Simulation summary

| compound | symmetry | functional | volume per atom [Å3/atom] | experimental value |
|---|---|---|---|---|
| KCu$_2$Se$_2$ | I4/mmm | rev-vdW-DF2 | 21.2 | KCu2Se2 (Fmmm): volume = 21.91 Å³/atom (diffraction) |
| Pd$_3$InH | Pm$\bar{3}$m | r2SCAN | 13.2 | - |
| CsTaN2 | I-42d | r2SCAN+rVV10 | 20.9 | - |
| Na$_2$LiTl$_2$ | I4/mmm | PBE | 27.3 | - |
| BaPtP | P63/mmc | r2SCAN | 24.2 | - |
| ThTi2O6 | C2/m | r2SCAN+D4 | 12.8 | volume = 12.86 Å³/atom (diffraction) |
| LaIrGe$_2$ | Cmcm | r2SCAN | 20.9 | - |
| Tl$_3$Ag$_2$BiTe$_4$ | C2/m | r2SCAN+rVV10 | 31.1 | - |
| SrPtGe | I4$_1$md | r2SCAN | 23.8 | - |
| AlBr$_2$O$_4$(ClO$_2$) | P1 | r2SCAN | 17.7 | - |
| TlZnMoO4(OH) | Pnma | r2SCAN+rVV10 | 13.3 | - |
| Li$_3$Pd$_2$ | R$\bar{3}$m | r2SCAN | 13.6 | - |
| RbGeBrF$_3$ | P1 | r2SCAN | 21.3 | - |
| hexagonal niobium disilicide | - | r2SCAN | 14.6 | volume = 14.60 Å³/atom (diffraction) |
| Na$_5$CaO$_2$ | R$\bar{3}$m | r2SCAN | 24.3 | - |
| potassium calcium fluoride | Pm$\bar{3}$m | r2SCAN | 17.2 | - |
| KTlZr$_2$Te$_4$ | R$\bar{3}$m | r2SCAN | 31.5 | - |
| TlC2O2 | C2/m | r2SCAN | 16.3 | - |
| BaNiN | P4$_2$/mmc | r2SCAN+rVV10 | 18.3 | BaNiN (Pnma): volume = 19.89 Å³/atom (diffraction) |
| B2 ScPd | - | r2SCAN | 17.9 | volume = 17.69 Å³/atom (diffraction) |
| Ca$_2$InTa$_3$O$_{10}$ | P4/mmm | r2SCAN | 14.3 | - |
| KCd(CO3)F | P-6c2 | r2SCAN | 14.5 | volume = 14.43 Å³/atom (293 K, diffraction) |
| fluorite-type cobalt disilicide | Fm$\bar{3}$m | r2SCAN | 12.5 | volume = 12.87 Å³/atom (diffraction) |
| Li$_4$Tl$_3$Pb | Im$\bar{3}$m | r2SCAN | 20.9 | - |